First-principles data

RS-DDH run on Cs2AlGaC4O12 (P-1) finished: computed smallest direct gap = 7.992 eV, median energy of the optical transitions = 16.92 eV
evGW0@r2SCAN run on rhombohedral InGa6As7 (No. 160), -2.4% isotropic strain within the (0001) plane finished: computed smallest direct gap = 1.196 eV
DFT (LDA) run on C12Cl8N4O2 (C2/m) finished: computed smallest direct gap = 1.009 eV
WC run on monoclinic Sr2SiCN4 (No. 12) finished: computed smallest direct gap = 1.648 eV
DFT-HSE06 run on Ba2BiTaO6 (C2/m) finished: computed smallest direct gap = 3.533 eV; vs experiment: Ba2BiTaO6 (R-3): band gap 3.2 eV (film, 40 nm, optical absorption)
MS2 run on tetragonal Al5As4Sb (No. 82), uniaxial strain ε = +0.75% along [001] finished: computed smallest direct gap = 2.036 eV
DFT-r2SCAN run on orthorhombic CsMg2Zn2As3 (No. 47) finished: computed smallest direct gap = 1.113 eV
DFT-HSE06 run on cubic BaPO3 (No. 225) finished: computed smallest direct gap = 3.218 eV
SCAN run on monoclinic HfZrTiSnS8 (No. 10) finished: computed smallest direct gap = 0.811 eV
DFT-HSE06 run on zincblende cadmium sulphide (No. 216), +0.75% shear deformation between [110] and [001] finished: computed smallest direct gap = 2.081 eV, hole mass (harmonic mean over directions) = 0.369 m_e, energy relative to the unstrained cell = 0.131 meV/atom, shear stress = 0.208 GPa; vs experiment: unstrained CdS (wurtzite, P63mc): hole mass 0.8 m_e; unstrained CdS (zincblende, F-43m): band gap 2.53 eV (300 K, direct)
HSEsol run on TlGaTe2 (Ama2) finished: computed smallest direct gap = 1.310 eV, hole mass (harmonic mean over directions) = 0.764 m_e; vs experiment: TlGaTe2 (I4/mcm): hole mass 0.73 m_e (Hall effect analysis)
DFT-HSE06 run on orthorhombic InAl4PAs4 (No. 44) finished: computed smallest direct gap = 2.001 eV
HSE12s+SOC run on Pb4MgS2Se3 (R-3m) finished: computed smallest direct gap = 0.346 eV, hole mass (harmonic mean over directions) = 0.090 m_e
DD-r2SCANH run on BaAl4O7 (C2/c), +3.6% uniaxial strain along [001] finished: computed smallest direct gap = 7.504 eV
DFT-HSE06 run on ZnGa2SiO6 (P-6m2), at 4 GPa finished: computed smallest direct gap = 0.343 eV
r2SCAN+D3(BJ) run on HfZr2S3Se3 (Cm), -0.8% biaxial strain in the (001) plane finished: computed smallest direct gap = 1.103 eV